DFT results

1. CaCl2 [P42/mnm]: DFT-LDA average volume per atom 26.8 Å³/atom [experiment: CaCl2 (Pnnm): volume 28.09 Å³/atom (diffraction)]
2. HfCaNa2Te4 [P2/m, #10], biaxially strained by -2.4% in the (001) plane: HISS+SOC average volume per atom 29.7 Å³/atom
3. PtGe2 [Fm-3m]: r²SCAN average volume per atom 18.1 Å³/atom [experiment: PtGe2 (Pnnm): volume 17.39 Å³/atom (diffraction)]
4. RuPt4 [I4/m]: HSE average volume per atom 14.7 Å³/atom
5. AlIn2ScN4 [R-3m, #166]: OFR2 average volume per atom 11.2 Å³/atom
6. CuMoCo [P4/nmm, #129]: HSE average volume per atom 12.6 Å³/atom
7. La6Al2O [Fm-3m], +1.5% uniaxial strain along [110]: GGA-PBEsol average volume per atom 27.4 Å³/atom
8. PdNiV4 [P2/m, #10]: SG4 average volume per atom 12.7 Å³/atom
9. AlInPAs [P3m1, #156]: GGA-PBEsol average volume per atom 24.1 Å³/atom
10. Mg2Au4SeS7 [P1]: GGA-PBEsol average volume per atom 19.2 Å³/atom
11. SnNi [P6_3/mmc, #194]: HSE average volume per atom 16.9 Å³/atom [experiment: volume 18.18 Å³/atom (diffraction)]
12. GaBa2Si [Amm2, #38]: GGA-PBEsol (remark: doubtful: two programs disagree under PBEsol) average volume per atom 31.8 Å³/atom
13. Sn2Li3NaO6 [P1, #1]: DFT-LDA average volume per atom 12.2 Å³/atom
14. Cd3Mg3Se5Te [P3m1, #156], uniaxial strain ε = -1.6% along [0001]: HSE average volume per atom 28.5 Å³/atom
15. 2H-CuYO2, biaxially strained by +1% in the (0001) plane: r²SCAN average volume per atom 15.5 Å³/atom
16. Fe2BiLaO6 [R32, #155]: SevenNet-0 (machine-learned potential) average volume per atom 12.4 Å³/atom